1. Co5H (I4/m): GGA-PBE average volume per atom 9.4 A^3/atom
2. Na3SbTe4 (P-43m): GGA-PBE average volume per atom 57.4 A^3/atom
3. VO (P-62m): r²SCAN average volume per atom 10.3 A^3/atom [experiment: VO (Fm-3m): volume 8.57 Å³/atom (diffraction)]
4. LiNb2N4 (Pmm2): r²SCAN average volume per atom 13.3 A^3/atom
5. Sr2Cu2O5 (Aem2): r²SCAN average volume per atom 12.6 A^3/atom
6. tetragonal thallium indium ditelluride: GGA-PBE average volume per atom 34.7 A^3/atom [experiment: volume 32.38 Å³/atom (diffraction)]
7. iron thioaluminate (P-3m1): r2SCAN+rVV10 average volume per atom 19.9 A^3/atom
8. RbLiF2 (C2/c): r2SCAN0 average volume per atom 15.3 A^3/atom [experiment: volume 15.92 Å³/atom (diffraction)]
9. Na2LiNi3O8 (Pm): r2SCAN+U average volume per atom 10.7 A^3/atom
10. AgMnF3 (R-3c): r²SCAN average volume per atom 13.5 A^3/atom
11. antiperovskite Eu3SnO: r²SCAN average volume per atom 25.1 A^3/atom
12. defect chalcopyrite CdGa2Te4 (I-4): r2SCANh average volume per atom 32.7 A^3/atom [experiment: volume 31.32 Å³/atom (diffraction)]